wurtzite MgO [P63mc], +2.25% biaxial strain in the (0001) plane, other dimensions held by PBE (remark: without LO-TO splitting) => highest Γ-point phonon frequency 500 cm^-1; vs measured: unstrained MgO (rocksalt, Fm-3m): highest zone-centre phonon = 396 cm⁻¹ (single crystal, 300 K, infrared spectroscopic ellipsometry)
CuPt-ordered InGaSb2 [R3m], -2.4% biaxial strain in the (0001) plane, other dimensions held by PBE+D3(BJ) (remark: without LO-TO splitting) => highest Γ-point phonon frequency 225 cm^-1
Ga3AlN3P [Cm, #8] by PET-MAD-S 1.6 (machine-learned potential) (remark: without LO-TO splitting) => highest Γ-point phonon frequency 622 cm^-1
Nb5C6 [P6_3/mcm, #193] by PET-OMat-S (machine-learned potential) (remark: without LO-TO splitting) => highest Γ-point phonon frequency 679 cm^-1
Sc3NiBC3 [Cm, #8] by SevenNet-0 (machine-learned potential) (remark: without LO-TO splitting) => highest Γ-point phonon frequency 1046 cm^-1
wurtzite InSb [P63mc], +1% biaxial strain in the (10-10) plane by PBE (remark: without LO-TO splitting) => highest Γ-point phonon frequency 164 cm^-1; vs measured: unstrained InSb (zincblende, F-43m): highest zone-centre phonon = 179.6 cm⁻¹ (300 K, polarized micro-Raman)
Ti2S3Se [P3m1, #156] by GFN1-xTB (tight binding) (remark: doubtful: it relaxed to a cell whose proportions differ from the given one's by over 8%; without LO-TO splitting) => highest Γ-point phonon frequency 344 cm^-1
Pb2ZrHfO6 [P4mm, #99] by PBE (remark: without LO-TO splitting) => highest Γ-point phonon frequency 719 cm^-1
SnGe3Se4 [C2/m, #12] by PET-OMAD-S (machine-learned potential) (remark: without LO-TO splitting) => highest Γ-point phonon frequency 162 cm^-1
Cs4BiNbCl12 [P-3m1, #164] by MACE-MPA-0 (machine-learned potential) (remark: without LO-TO splitting) => highest Γ-point phonon frequency 338 cm^-1
ScInGa2O6 [R3, #146] by SevenNet-l3i5 (machine-learned potential) (remark: without LO-TO splitting) => highest Γ-point phonon frequency 625 cm^-1
SnSi3C4 [P3m1, #156], (0001) plane strained biaxially by +2.25%, remaining dimensions unchanged by PBE (remark: without LO-TO splitting) => highest Γ-point phonon frequency 848 cm^-1
zinc monoselenide [F-43m, #216], at the lattice parameters of ZnS by PBEsol (remark: without LO-TO splitting) => highest Γ-point phonon frequency 267 cm^-1; vs measured: unstrained ZnSe (zinc blende, F-43m): highest zone-centre phonon = 205 cm⁻¹ (powder, 300 K, Raman scattering)
NbOs2Al [Fm-3m] by PBEsol (remark: without LO-TO splitting) => highest Γ-point phonon frequency 314 cm^-1
Sc2InGa2N5 [R-3m, #166] by PET-OMat-S (machine-learned potential) (remark: without LO-TO splitting) => highest Γ-point phonon frequency 632 cm^-1
Cd3SnSe4 [Cmmm, #65] by PET-OMat-S (machine-learned potential) (remark: without LO-TO splitting) => highest Γ-point phonon frequency 137 cm^-1
Sc3AlN4 [Cmmm] by LDA (remark: without LO-TO splitting) => highest Γ-point phonon frequency 708 cm^-1
BaLaSn2O6 [R32, #155] by SevenNet-l3i5 (machine-learned potential) (remark: without LO-TO splitting) => highest Γ-point phonon frequency 441 cm^-1
K2PtBr4 [P4/mmm], +1.6% biaxial strain in the (001) plane by PET-OMat-S (machine-learned potential) (remark: without LO-TO splitting) => highest Γ-point phonon frequency 219 cm^-1; vs measured: unstrained K2PtBr4 (P4/mmm): highest zone-centre phonon = 232 cm⁻¹ (powder, far-infrared transmission)
wurtzite CuCl [P63mc], +0.8% uniaxial strain along [1-100] by PET-OMAD-S+D3(BJ) (machine-learned potential) (remark: without LO-TO splitting) => highest Γ-point phonon frequency 293 cm^-1; vs measured: unstrained CuCl (F-43m): highest zone-centre phonon = 166 cm⁻¹ (4.2 K, inelastic neutron scattering)
PbCaZrSnO6 [F-43m, #216] by SevenNet-0 (machine-learned potential) (remark: without LO-TO splitting) => highest Γ-point phonon frequency 805 cm^-1
SnSeO5 [Pnma] by PBE (remark: without LO-TO splitting) => highest Γ-point phonon frequency 960 cm^-1
C15 MgZn2 [Fd-3m] by PBE (remark: without LO-TO splitting) => highest Γ-point phonon frequency 265 cm^-1
carbon [Fd-3m, #227] by WC (remark: without LO-TO splitting) => highest Γ-point phonon frequency 1304 cm^-1; vs measured: highest zone-centre phonon = 1332.3 cm⁻¹ (diamond, triply degenerate, only first-order mode, Raman)
In2PAs [P-4m2, #115], (001) biaxial strain, ε = +3% by GFN1-xTB (tight binding) (remark: without LO-TO splitting) => highest Γ-point phonon frequency 317 cm^-1
WSSe, two-dimensional crystal, under an in-plane biaxial strain of -1.5% by Stillinger-Weber (force field) (remark: without LO-TO splitting) => highest Γ-point phonon frequency 482 cm^-1
Pt2CuAl6 [I4/mmm, #139], (001) biaxial strain, ε = -0.75% by MACE-MPA-0 (machine-learned potential) (remark: without LO-TO splitting) => highest Γ-point phonon frequency 304 cm^-1
AgCuAl2 [P-6m2, #187] by PBE (remark: without LO-TO splitting) => highest Γ-point phonon frequency 275 cm^-1
LiPbN [P4_2/mmc, #131] by PET-MAD-S 1.6 (machine-learned potential) (remark: without LO-TO splitting) => highest Γ-point phonon frequency 730 cm^-1
InGaTe2 [R3m] by PBE+D3(BJ) (remark: without LO-TO splitting) => highest Γ-point phonon frequency 241 cm^-1
ScH2F [P4/mmm, #123] by PET-MAD-S 1.6 (machine-learned potential) (remark: without LO-TO splitting) => highest Γ-point phonon frequency 1396 cm^-1
diamond-cubic Ge [Fd-3m] by PBEsol (remark: without LO-TO splitting) => highest Γ-point phonon frequency 285 cm^-1; vs measured: highest zone-centre phonon = 300 cm⁻¹ (at room temperature, by Raman spectroscopy, on intrinsic Ge)